Calculations on SrFeO2 in P4/mmm (+2.4% biaxial strain in the (001) plane, other dimensions held) with PBEsol yield a DOS near EF (about ±0.2 eV) of 0.470 states/eV per atom, a mean Fermi speed of 3.245 10⁵ m/s, a spin polarization near the Fermi level of -69.43 %, a maximum local spin moment of 2.748 μB, a strain energy per atom of 14.65 meV atom⁻¹ and a half-trace of the in-plane stress tensor (compression negative) of 7.456 GPa. As measured, SrFeO2 (P4/mmm) has an ordered moment of 3.6 μB (for Fe, at 10 K, by neutron diffraction, on a powder).

Calculations on NbW2MoS8 in P3m1 (+1% biaxial strain in the (0001) plane) with GFN1-xTB (tight binding) yield a volume per atom of 17.3 Å^3/atom.

With PBE, we obtain for Li2CuS2 in I-4 a density of 2.759 g cm⁻³, an average nearest-neighbor distance of 2.362 Å, a cell length a of 5.542 Å and a unit cell dimension c of 11.10 Å.

Calculations on Ge2Bi2Te5 in R3m with rev-vdW-DF2 yield a volume per atom of 31.8 Å^3/atom.

With r2SCAN, we obtain for PdO2 in I41/amd (remark: doubtful: it includes the strain energy of another functional's geometry) a formation energy from the elements of -0.27 eV atom⁻¹.

Calculations on RuCo3GeSi3 in R3 (+0.75% biaxial strain in the (0001) plane) with PBEsol yield a volume per atom of 11.6 Å^3/atom.

With PBE, we obtain for Ta3VO10 in Pm (-3% uniaxial strain along [010]) a cell length a of 3.941 Å, a b-axis length of 3.703 Å, a unit cell dimension c of 13.03 Å, a density of 6.584 g cm⁻³, an average nearest-neighbor distance of 1.846 Å and a minimum distance from O to its nearest neighbors of 1.608 Å.

With GW (G0W0 from PBE), we obtain for AlSb (+4.5% biaxial strain in the (111) plane) a calculated band gap of 0.81 eV. Experiment gives unstrained AlSb (zincblende, F-43m) a band gap of 1.58 eV (300 K).

Calculations on CdSnSe2 in P4mm with LDA yield a volume per atom of 24.9 Å^3/atom.

With r2SCAN, we obtain for CoNi2 in Fm-3m (remark: doubtful: it includes the strain energy of another functional's geometry) a formation energy from the elements of 0.49 eV atom⁻¹.

With r2SCAN, we obtain for Ca3VO4 in Pm-3m a volume per atom of 12.7 Å^3/atom.

Calculations on CuBi in P63/mmc with PET-MAD-S 1.6 (machine-learned potential) (remark: without LO-TO splitting) yield an ω_max(Γ) of 180 cm⁻¹.

With r2SCAN, we obtain for ScN in P63/mmc (remark: without LO-TO splitting) an ω_max(Γ) of 520 cm⁻¹. Experimentally, ScN (Fm-3m) has a highest zone-centre phonon of 340.7 cm⁻¹ (film, spectroscopic ellipsometry).

With PBEsol, we obtain for PrAu2Al2 in P4/nmm (+1.5% biaxial strain in the (110) plane) a magnetic moment per atom of 0.48 μB per atom.

With MACE-MPA-0+D3(BJ) (machine-learned potential), we obtain for W2Mo2S7Se in P3m1 (remark: without LO-TO splitting) an ω_max(Γ) of 483 cm⁻¹.

With PET-OMat-S (machine-learned potential), we obtain for LiMgPdCd in F-43m a lowest zone-centre optic mode frequency (negative when imaginary) of 123.2 cm⁻¹.

Calculations on AuGaAl in F-43m (on the lattice of CuGaAl) with PBEsol yield an elastic tensor component C44 of 38.20 GPa, a Poisson's ratio (Hill) of 0.440, a longitudinal wave velocity of the polycrystalline aggregate of 5.060 km/s, a transverse elastic wave velocity in the polycrystal of 1.663 km/s and a θD from elastic constants of 225.1 K.

With WC, we obtain for MgPt in P213 a DOS near EF (about ±0.2 eV) of 0.408 states/eV per atom.

With PET-OMat-S (machine-learned potential), we obtain for rhombohedral Sb a lowest zone-centre optic mode frequency (negative when imaginary) of 114.9 cm⁻¹.

With PET-OMat-S (machine-learned potential), we obtain for Mn6GaSn in P-6m2 (remark: not the ground state) a Voigt–Reuss–Hill shear modulus of 48.77 GPa, an E_VRH of 121.5 GPa, an elastic tensor component C11 of 141.6 GPa, an elastic tensor component C12 of 61.85 GPa, an elastic tensor component C13 of 35.95 GPa and an elastic tensor component C33 of 167.1 GPa.

With PBE, we obtain for LuVB4 in Pbam a volume per atom of 9.7 Å^3/atom.

Calculations on W2MoO9 in Cmmm (+2.25% biaxial strain in the (001) plane) with HSE06@PBE yield a calculated min. direct gap of 2.372 eV.

With PET-OMat-S (machine-learned potential), we obtain for Co3Ag3Sn2 in Pmm2 (+2% biaxial strain in the (100) plane, other dimensions held) a strain energy per atom of 6.015 meV atom⁻¹ and a half-trace of the in-plane stress tensor (compression negative) of 2.824 GPa.

With r2SCAN, we obtain for cubic Laves phase LaPt2 a compression modulus of 153 GPa.

With PBEsol, we obtain for Ba2ZrTiO6 in Amm2 (+1% biaxial strain in the (001) plane) a cell length a of 8.168 Å, a b-axis length of 5.909 Å, a unit cell dimension c of 5.848 Å, a density of 5.998 g cm⁻³, an average nearest-neighbor distance of 2.130 Å and a minimum distance from O to its nearest neighbors of 1.846 Å.

With r2SCAN, we obtain for a 2D sheet of GeWTe3 (on the lattice of GeCrTe3) an electron affinity (EA) of 4.32 eV.

With PET-MAD-S 1.6 (machine-learned potential), we obtain for Ti4CN in I-4m2 (+1% biaxial strain in the (001) plane) a strain energy per atom of 3.188 meV atom⁻¹ and a half-trace of the in-plane stress tensor (compression negative) of 3.878 GPa.

With SevenNet-l3i5 (machine-learned potential), we obtain for Pt2GeSi in Pmn21 a volume per atom of 16.2 Å^3/atom.

Calculations on InGaAl2Sb4 in Pm (-1.5% uniaxial strain along [001]) with r²SCAN+rVV10 yield a calculated band gap of 0.48 eV.

With rev-vdW-DF2, we obtain for AlB5N6 in P-62m a calculated band gap of 3.77 eV.

Calculations on TiSn3S7Se in P3m1 (-1.5% uniaxial strain along [11-20]) with rev-vdW-DF2 yield a unit cell dimension c of 23.70 Å, a density of 4.362 g cm⁻³, an average nearest-neighbor distance of 2.543 Å, a minimum distance from Ti to its nearest neighbors of 2.420 Å, a maximum distance from Ti to its first-shell neighbors of 2.573 Å and an average transverse strain of 0.431 %.

Calculations on spinel Y2CdS4 with r2SCAN yield a directional harmonic mean hole mass ⟨1/mh*⟩⁻¹ of 0.567 m_e.